Within r2SCAN, trigonal W2MoGeC4 [P3m1] (remark: without LO-TO splitting) is found to have a highest zone-center phonon frequency of 723 cm-1.
Na3Sr3AsSb2 [P-62m] (at 4.5 GPa) was studied in vdW-DF2 (remark: without LO-TO splitting), where its highest zone-center phonon frequency equals 215 cm-1.
tetragonal VPtO4 [I4_1md] was studied in r2SCAN (remark: not the ground state; without LO-TO splitting), where its highest zone-center phonon frequency equals 768 cm-1.
Within PET-OMat-S (machine-learned potential), hexagonal CuS [P6_3mc] (remark: without LO-TO splitting) is found to have a highest zone-center phonon frequency of 315 cm-1. When CuS (P63/mmc) is measured, the highest zone-centre phonon is 475 cm⁻¹ (film, Raman spectroscopy).
Within PBEsol, rhombohedral Ir2CuAl4 [R-3m] (shear strain of +1.5% between the [1-100] and [11-20] directions) (remark: without LO-TO splitting) is found to have a highest zone-center phonon frequency of 369 cm-1.
Within PBEsol, trigonal ScAgTe2 [P-3m1] (remark: without LO-TO splitting) is found to have a highest zone-center phonon frequency of 225 cm-1.
orthorhombic YNi4Si [Cmmm] was studied in HSE06 (remark: without LO-TO splitting), where its highest zone-center phonon frequency equals 384 cm-1.
Cu2CdSnSTe3 [Cm] was studied in PBEsol (remark: without LO-TO splitting), where its highest zone-center phonon frequency equals 287 cm-1.
TiAg2 [P6/mmm] was studied in PET-OMAD-S (machine-learned potential) (remark: without LO-TO splitting), where its highest zone-center phonon frequency equals 199 cm-1.
tetragonal Ir5Ni [P4/mmm] was studied in HSE06 (remark: without LO-TO splitting), where its highest zone-center phonon frequency equals 271 cm-1.
rhombohedral Sb2S2Se [R-3m] (at a pressure of 1.5 GPa) was studied in CHGNet 0.3.0+D3(BJ) (machine-learned potential) (remark: doubtful: it relaxed to a cell whose proportions differ from the given one's by over 8%; without LO-TO splitting), where its highest zone-center phonon frequency equals 313 cm-1.
TaVRu2 [P4/mmm] was studied in MACE-MPA-0 (machine-learned potential) (remark: without LO-TO splitting), where its highest zone-center phonon frequency equals 224 cm-1.
tetragonal Mg4PdCu [I422] was studied in BLYP (remark: without LO-TO splitting), where its highest zone-center phonon frequency equals 260 cm-1.
orthorhombic SnHgSeTe [Pmc2_1] was studied in r2SCAN+rVV10 (remark: without LO-TO splitting), where its highest zone-center phonon frequency equals 168 cm-1.
Within SOGGA, B1 InN (remark: without LO-TO splitting) is found to have a highest zone-center phonon frequency of 287 cm-1. In the lab, InN (F-43m) shows a highest zone-centre phonon of 457 cm⁻¹ (film, Raman scattering).
orthorhombic ordered Hf0.2Zr0.8 [Immm] (biaxial ε_∥ = -2%, (010) plane) was studied in HSE06 (remark: without LO-TO splitting), where its highest zone-center phonon frequency equals 188 cm-1.
monoclinic Y2AgF8 [C2/m] (in the La2AgF8 lattice) was studied in HSE06 (remark: without LO-TO splitting), where its highest zone-center phonon frequency equals 412 cm-1.
cubic CaMgSi [F-43m] was studied in r2SCAN (remark: without LO-TO splitting), where its highest zone-center phonon frequency equals 277 cm-1.
Within r2SCAN, RbCuO [I4/mmm] (remark: without LO-TO splitting) is found to have a highest zone-center phonon frequency of 606 cm-1.
Within SevenNet-0 (machine-learned potential), rhombohedral Mg2Zn3Se4Te [R3m] (remark: without LO-TO splitting) is found to have a highest zone-center phonon frequency of 304 cm-1.
SnVS3Se [P3m1] was studied in r2SCAN+rVV10 (remark: without LO-TO splitting), where its highest zone-center phonon frequency equals 355 cm-1.
Within rVV10, hexagonal MoVTe4 [P-6m2] (remark: without LO-TO splitting) is found to have a highest zone-center phonon frequency of 277 cm-1.
Within PBEsol, trigonal SrMgNI [P-3m1] (remark: without LO-TO splitting) is found to have a highest zone-center phonon frequency of 462 cm-1.
triclinic HgGaI4 [P-1] was studied in HSE06+D3(BJ) (remark: without LO-TO splitting), where its highest zone-center phonon frequency equals 253 cm-1.